Computed values

crystal	symmetry	case	measured	theory	remark	result
ceria (cerium dioxide)	-	(001) biaxial strain, ε = +0.5%	-	DFT (PBEsol)	-	total energy per atom referenced to zero strain 0.631 meV per atom; average of the two in-plane principal stresses (tension taken as positive) 1.968 GPa
MnNbBi2	P-3m1	-	-	DFT (PBE)	-	density of states N(E) averaged over approximately EF ± 0.2 eV 0.542 states/eV per atom; average Fermi velocity 2.775 10⁵ m/s; spin polarisation in the vicinity of the Fermi level -13.51 %; maximum site-projected spin moment 3.578 μ_B
Cd2Zn3S3Se2	R3m	+1.5% [0001] uniaxial strain	-	r2SCAN meta-GGA	-	atomic volume 23.3 Å^3/atom
Li3Co2TaO6	C2/m	-	-	DFT (PBEsol)	-	ρ 6.178 g/cm³; average nearest-neighbor distance 1.980 Å; lattice parameter along the a axis 15.03 Å; unit-cell parameter b 3.011 Å; c 5.203 Å; ∠(a, c) of the conventional cell 108.4 °
HfSnSi2O8	I-4m2	-	-	DFT (PBE)	-	directionally averaged hole effective mass (harmonic mean) 2.408 mₑ; Hill shear modulus 92.42 GPa; Young's modulus (Voigt–Reuss–Hill average) 239.5 GPa; C11 354.9 GPa; C12 50.88 GPa
HfMo	Cmmm	-	-	DFT (PBE)	-	ρ 12.36 g/cm³; average nearest-neighbor distance 2.797 Å; lattice parameter along the a axis 3.361 Å; unit-cell parameter b 4.905 Å; c 4.472 Å; mean Hf-site bond distance (CN = 14) 3.077 Å
ScGaN2	Imma	-	-	HSE06 hybrid DFT	doubtful: it includes the strain energy of another functional's geometry	total energy with respect to the P4/mmm-ordered phase -31.06 meV per atom
SnTiO3	Amm2	-	-	DFT (PBE)	-	electron effective mass 1.11 mₑ
RbMgNdHg	F-43m	-	-	MS2	not the ground state	enthalpy of formation 0.17 eV per atom
magnesium telluride	Fm-3m	+2% [111] uniaxial strain, lateral dimensions fixed	unstrained MgTe (F-43m): band gap = 3.6 eV	GW (G₀W₀@PBEsol)	-	calculated smallest direct gap 3.041 eV
MnAu2	I4/mmm	under an applied pressure of 5 GPa	-	DFT (PBE)	-	ΔV/V -3.519 %
InPtZn	Imma	-2.4% uniaxial strain along [001]	-	PET-OMat-S (machine-learned potential)	-	total energy per atom referenced to zero strain 3.777 meV per atom; uniaxial stress (tension positive) -2.793 GPa
TaNbW2	P2/m	-	-	DFT (PBEsol)	-	atomic volume 16.5 Å^3/atom
CuZr	Pm-3m	-	-	DFT (PBEsol)	-	atomic volume 16.8 Å^3/atom
Cd3Zn3S5Te	P3m1	-	-	PET-OMat-S (machine-learned potential)	-	C44 14.67 GPa; polycrystalline Poisson's ratio ν (Hill average) 0.345; isotropic aggregate VP 4.105 km s⁻¹; transverse elastic wave velocity in the polycrystal 1.998 km s⁻¹; Debye temperature from elastic constants 230.1 K
Cs2PbMgBr6	Pmm2	-	-	r2SCAN+rVV10	-	enthalpy of formation -1.84 eV per atom